When LiSCN (lithium thiocyanate) in #62 is calculated with r²SCAN+rVV10, the calculated energy gap is 3.82 eV.
We ran GW (G0W0@HSE06) on Y3GaO6 (yttrium gallium oxide) in #36 and found that its calculated energy gap is 6.46 eV. Experiment gives it a band gap of 5.49 eV (powder, UV-visible absorption).
When SrLa2O4 (strontium lanthanum oxide) in #227 is calculated with G0W0 with spin-orbit coupling, the calculated energy gap is 5.53 eV.
When CaMg3Si4O12 in C2 is calculated with HSE06, the calculated energy gap is 6.73 eV.
When KSrP in Pnma is calculated with HSE06, the calculated energy gap is 2.20 eV.
We ran HSE06 on LiZnSb in F-43m and found that its calculated energy gap is 1.41 eV.
When TlYS2 in R-3m is calculated with HSE06, the calculated energy gap is 2.05 eV.
When Mg4MnTe4Se in #82 is calculated with HSE06, the calculated energy gap is 3.14 eV.
When CuBe2GaTe4 (copper beryllium gallium telluride) in #121 is calculated with HSE06+D3, the calculated energy gap is 1.53 eV.
We ran r²SCAN+rVV10 on intermetallic SrInBi2 in #123 and found that its calculated energy gap is 0.00 eV.
We ran r²SCAN+U on Cu2MnI4 (copper manganese iodide) in #121 and found that its calculated energy gap is 2.79 eV.
We ran rev-vdW-DF2 on SrSb2 (strontium antimonide) in #11 and found that its calculated energy gap is 0.00 eV.
We ran HSE06 on Zr6Nb2O17 (zirconium niobium oxide) in #5 and found that its calculated energy gap is 4.46 eV.
We ran HSE06 on RbSrI3 (rubidium strontium iodide) in #63 and found that its calculated energy gap is 4.84 eV.
We ran r2SCAN on B1 calcium polonide and found that its calculated energy gap is 1.82 eV.
We ran GW (G0W0@r²SCAN) on alpha-alumina in #167 (start: r²SCAN) and found that its calculated energy gap is 9.64 eV. In the lab, it shows a band gap of 8.8 eV.
We ran r2SCAN on Ba2NbO3N in Pnma and found that its calculated energy gap is 3.52 eV.
When intermetallic ReMnRh6 in #123 is calculated with r2SCAN, the calculated energy gap is 0.00 eV.
When Li2MgH4 (lithium magnesium hydride) in #55 is calculated with r²SCAN+rVV10, the calculated energy gap is 4.10 eV.
When Cs2TeS4 in #12 is calculated with HSE06, the calculated energy gap is 2.18 eV.
We ran r2SCAN on BaNiH4 (barium nickel hydride) in #63 and found that its calculated energy gap is 0.00 eV.
We ran HSE06 on KMgP (potassium magnesium phosphide) in #129 and found that its calculated energy gap is 2.58 eV.
We ran evGW0 on Bi7Ta3O18 (bismuth tantalum oxide) in #1 and found that its calculated energy gap is 4.11 eV.
When Hf2ZrN4 (hafnium zirconium nitride) in #63 is calculated with r2SCAN, the calculated energy gap is 0.25 eV.